{"compound": "Ge₄S₃Se₅", "space_group": "C2, #5", "system": "(100) facet, 5.1 Å thick layer", "method": "HSE06@PBE", "electron affinity [eV]": 4.35}
{"compound": "ζ′-Au₅Sn", "system": "Vac(Au)⁰ (next to 9 Au and 3 Sn), supercell of 24 atoms, under gold-rich conditions", "method": "PET-OMat-S (machine-learned potential)", "formation energy [eV]": 0.17}
{"compound": "cubic cadmium sulphide", "space_group": "F-43m, #216", "system": "(110) facet, 16.7 Å thick layer", "method": "Stillinger-Weber (force field)", "surface energy [J/m2]": 0.92}
{"compound": "MgAl₃", "space_group": "Cmmm, #65", "method": "DFT (PBEsol)", "density of states within about 0.4 eV of the Fermi level [states/eV per atom]": 0.355}
{"compound": "OsRuAl4", "space_group": "C2/m", "system": "(100) surface, 8.4 Å film", "method": "WC", "remark": "doubtful: it includes the strain energy of another functional's geometry", "surface energy [J/m2]": 1.95}
{"compound": "InP (indium(III) phosphide)", "system": "(110)-oriented slab, around 8 angstroms thick, outermost phosphorus swapped out for antimony", "method": "DFT (PBEsol)", "ionization potential [eV]": 4.25}
{"compound": "PdNiIn₃", "space_group": "P3m1, #156", "method": "revPBE", "computed band gap [eV]": 0.00}
{"compound": "Al₂NP", "space_group": "R3m, #160", "system": "(11-20) facet, 8.6 Å thick layer", "method": "PBE+D3", "ionization potential [eV]": 4.97}
{"compound": "WMoO₄", "space_group": "Cm, #8", "system": "2D sheet, 1-layer slab", "method": "PBE+D3(BJ)", "mean distance to the nearest neighbour [Å]": 2.031, "height between the outermost atoms [Å]": 2.464, "lattice constant a [Å]": 2.821, "lattice constant b [Å]": 4.886}
{"compound": "rutile hafnia", "space_group": "P4₂/mnm, #136", "system": "(110) facet, 6.8 Å thick layer", "method": "DFT-LDA", "surface energy [J/m2]": 1.11}
{"compound": "InSbTe₃", "system": "2D sheet", "method": "PBE0@PBE", "remark": "doubtful", "electron affinity [eV]": 4.17}
{"compound": "rock salt scandium mononitride", "system": "(001) facet, 6.8 Å thick layer", "method": "r2SCAN meta-GGA", "ionization potential [eV]": 3.67}
{"compound": "beta-silver bismuth selenide", "method": "HSE06 hybrid DFT", "computed band gap [eV]": 0.65, "measured": "AgBiSe2 (P-3m1): band gap = 0.6 eV (at an unstated temperature)"}
{"compound": "Ag₃Pd", "space_group": "Pm-3m, #221", "method": "PET-OMat-S (machine-learned potential)", "formation energy [eV/atom]": -0.07}
{"compound": "GeSi5N8", "space_group": "Pm", "method": "DFT (PBEsol)", "lattice constant a [Å]": 7.700, "lattice constant b [Å]": 2.948, "lattice constant c [Å]": 7.729}
{"compound": "Fe₄Co", "space_group": "I4/m, #87", "system": "(110) facet, 4.4 Å thick layer", "method": "PET-OMat-S (machine-learned potential)", "surface energy [J/m2]": 2.58}
{"compound": "Sc₂CO", "space_group": "R-3m, #166", "system": "(10-10) facet, 4.6 Å thick layer", "method": "DFT-LDA", "density of states within about 0.2 eV of the Fermi level [states/eV per atom]": 0.349}
{"compound": "MgCd₂ZnTe₄", "space_group": "I-4, #82", "method": "DFT-LDA", "elastic constant C33 [GPa]": 61.37, "elastic constant C44 [GPa]": 22.64}
{"compound": "TaWS2Se2", "space_group": "P3m1", "system": "P substituting for S (next to 3 Ta), 25% P", "method": "PBE+D3(BJ)", "lattice constant a [Å]": 3.290, "lattice constant c [Å]": 12.36, "mean distance from the doped site to its 3 nearest neighbours [Å]": 2.447, "change in volume per atom [%]": 0.211}
{"compound": "MgSc", "space_group": "C2/m, #12", "method": "DFT-LDA", "remark": "doubtful: it includes the strain energy of another functional's geometry", "formation energy [eV/atom]": 0.02}
{"compound": "WMo₂Si₆", "space_group": "C222, #21", "system": "W(Mo)⁰, 36-atom supercell, elemental reference states", "method": "r2SCAN meta-GGA", "formation energy [eV]": 0.60}
{"compound": "titania(B)", "space_group": "C2/m, #12", "method": "r2SCAN meta-GGA", "formation energy [eV/atom]": -3.33, "measured": "TiO2 (phase not stated): formation enthalpy = -944.7 kJ/mol, or -3.264 eV/atom (298 K)"}
{"compound": "In₂Al₃Ga₃As₈", "space_group": "C2, #5", "method": "PET-OMat-S (machine-learned potential)", "longitudinal speed of sound in a polycrystal [km/s]": 4.737, "transverse speed of sound in a polycrystal [km/s]": 2.698, "elastic Debye temperature [K]": 304.9}
{"compound": "Pt2Mo-type VNi2", "space_group": "Immm", "method": "DFT-LDA", "formation energy [eV/atom]": -0.28}